Calculated properties

compound  space group  functional  result  experimental value
ZnS polytype 54R  -  r2SCAN + spin-orbit coupling  r²SCAN energy gap with spin-orbit interaction 2.69 eV  ZnS (F-43m): band gap = 3.7 eV (295 K, optical transmission)
Na2CeNpTe4  P2/m, monoclinic  r2SCAN+rVV10  magnetic moment 0.62 μB per atom  -
CsNiCoCl6  P312, trigonal  r2SCAN+U+rVV10 shifted to the HSE06 gap  refractive index extrapolated to infinite wavelength 1.84; high-frequency dielectric constant 3.38; real part of the complex refractive index at 589 nm 1.91; zero-frequency electronic birefringence Δn(0) 0.043; double refraction for 589 nm light 0.061; Abbe value 14  -
Y4GaTe2Se  P2/m, monoclinic  r2SCAN+rVV10  L* value 62; CIE a* 2; b* coordinate in CIELAB colour space 3; C* value in CIELAB color space 3  -